Computed values

Within HSE06, cubic TiFeCoSi (F-43m, no. 216) (constrained to the CrFeCoSi lattice) is found to have a maximum spin magnetic moment on a single atom of 0.857 μ_B.

AgTaO3 (C2/m) (-1.6% biaxial strain in the (010) plane) was studied in PBEsol, where its total (electronic + ionic) dielectric constant equals 15. Experimentally, unstrained AgTaO3 (R3c) has a static permittivity of 150 (powder, dielectric measurement at 1 MHz).